{"compound": "Ba3MgPt2O9", "space_group": "P-3m1", "method": "DFT-r2SCAN", "saturation magnetization [T]": 0.12, "spin polarization ratio at the Fermi level [%]": -99}
{"compound": "hexagonal Cs2MnPo2S6", "space_group": "P63/mcm, no. 193", "method": "r2SCAN+rVV10", "saturation magnetization [T]": 0.18}
{"compound": "Eu2Ni2Si", "space_group": "Immm", "method": "DFT-r2SCAN", "saturation magnetization [T]": 1.68, "spin polarization ratio at the Fermi level [%]": 37}
{"compound": "orthorhombic CrVO2Cl2", "space_group": "Pmm2, no. 25", "method": "r2SCAN+U+rVV10", "saturation magnetization [T]": 0.36}
{"compound": "tetragonal Ti3Pd2", "space_group": "P4/mmm, no. 123", "method": "DFT-r2SCAN", "saturation magnetization [T]": 0.076, "spin polarization ratio at the Fermi level [%]": -2}
{"compound": "orthorhombic Rb2CrAs2", "space_group": "Ibam, no. 72", "method": "r2SCAN+rVV10", "saturation magnetization [T]": 0.15, "spin polarization ratio at the Fermi level [%]": 100}
{"compound": "rhombohedral Tl3Ce3VSe8", "space_group": "R-3m, no. 166", "method": "r2SCAN+rVV10", "saturation magnetization [T]": 0.10, "spin polarization ratio at the Fermi level [%]": 100}
{"compound": "monoclinic Ca2ScZrO6", "space_group": "P21/c, no. 14", "method": "DFT-r2SCAN", "saturation magnetization [T]": 0.091, "spin polarization ratio at the Fermi level [%]": -100}
{"compound": "trigonal EuYbCu2Sb2", "space_group": "P-3m1, no. 164", "method": "DFT-r2SCAN", "saturation magnetization [T]": 0.58, "spin polarization ratio at the Fermi level [%]": 68}
{"compound": "monoclinic Sr3AtO7", "space_group": "Cm, no. 8", "method": "DFT-r2SCAN", "saturation magnetization [T]": 0.065}
{"compound": "rhombohedral NiCu4", "space_group": "R-3m, no. 166", "method": "DFT-r2SCAN", "saturation magnetization [T]": 0.075, "spin polarization ratio at the Fermi level [%]": -18}
{"compound": "La2ScMg5", "space_group": "I4/mmm", "method": "DFT-r2SCAN", "saturation magnetization [T]": 0.040, "spin polarization ratio at the Fermi level [%]": -8}
{"compound": "orthorhombic Fe5NiPt2", "space_group": "Pbam, no. 55", "method": "DFT-r2SCAN", "saturation magnetization [T]": 1.86, "spin polarization ratio at the Fermi level [%]": -61}
{"compound": "Ni12Pt3Zn", "space_group": "P4/mmm", "method": "DFT-r2SCAN", "saturation magnetization [T]": 0.60, "spin polarization ratio at the Fermi level [%]": -69}
{"compound": "orthorhombic LaCo5", "space_group": "Cmmm, no. 65", "method": "DFT-r2SCAN", "saturation magnetization [T]": 1.03, "spin polarization ratio at the Fermi level [%]": -61, "measured": "LaCo5 (CaCu5 type, P6/mmm): saturation magnetisation = 0.909 T"}
{"compound": "Rh2CoSn", "space_group": "I4/mmm", "method": "DFT-r2SCAN", "saturation magnetization [T]": 0.55, "spin polarization ratio at the Fermi level [%]": -21, "measured": "saturation moment per atom = 0.61 μB"}
{"compound": "Cr2XeF10", "space_group": "P-1", "method": "r2SCAN+U+rVV10", "saturation magnetization [T]": 0.12}
{"compound": "triclinic RbCeHg2I8", "space_group": "P-1, no. 2", "method": "r2SCAN+U", "saturation magnetization [T]": 0.020}
{"compound": "monoclinic Ag2Co2NpS6", "space_group": "C2/m, no. 12", "method": "DFT-r2SCAN", "saturation magnetization [T]": 0.18}
{"compound": "CoRhPt", "space_group": "C2/m", "method": "DFT-r2SCAN", "saturation magnetization [T]": 0.98, "spin polarization ratio at the Fermi level [%]": -43}
{"compound": "cubic BaMg3Pd", "space_group": "Pm-3m, no. 221", "method": "DFT-r2SCAN", "saturation magnetization [T]": 0.041, "spin polarization ratio at the Fermi level [%]": 30}
{"compound": "rhombohedral Fe3Co2Rh2", "space_group": "R-3m, no. 166", "method": "DFT-r2SCAN", "saturation magnetization [T]": 2.02, "spin polarization ratio at the Fermi level [%]": -51}
{"compound": "rhombohedral Ti6TaIn", "space_group": "R-3m, no. 166", "method": "DFT-r2SCAN", "saturation magnetization [T]": 0.45, "spin polarization ratio at the Fermi level [%]": 19}
{"compound": "orthorhombic La7Ir2Te2", "space_group": "Imm2, no. 44", "method": "DFT-r2SCAN", "saturation magnetization [T]": 0.013, "spin polarization ratio at the Fermi level [%]": 14}
{"compound": "orthorhombic PuAsN", "space_group": "Cmcm, no. 63", "method": "DFT-r2SCAN", "saturation magnetization [T]": 0.89, "spin polarization ratio at the Fermi level [%]": 83}
{"compound": "orthorhombic V3FeCo4", "space_group": "Amm2, no. 38", "method": "DFT-r2SCAN", "saturation magnetization [T]": 0.45, "spin polarization ratio at the Fermi level [%]": 53}
{"compound": "FePt2Zn", "space_group": "P4/mmm", "method": "DFT-r2SCAN", "saturation magnetization [T]": 0.77, "spin polarization ratio at the Fermi level [%]": -39}
{"compound": "rhombohedral Rb7N12Se", "space_group": "R-3, no. 148", "method": "DFT-r2SCAN", "saturation magnetization [T]": 0.13, "spin polarization ratio at the Fermi level [%]": 100}
{"compound": "triclinic V6F13", "space_group": "P-1, no. 2", "method": "r2SCAN+U", "saturation magnetization [T]": 0.22}
{"compound": "tetragonal CrMn6GaN2", "space_group": "P4/mmm, no. 123", "method": "DFT-r2SCAN", "saturation magnetization [T]": 0.95, "spin polarization ratio at the Fermi level [%]": -1}
{"compound": "NaCeMo2O8", "space_group": "I-4", "method": "r2SCAN+U", "saturation magnetization [T]": 0.071}
{"compound": "CrMn3Co4", "space_group": "I4/mmm", "method": "DFT-r2SCAN", "saturation magnetization [T]": 1.58, "spin polarization ratio at the Fermi level [%]": -41}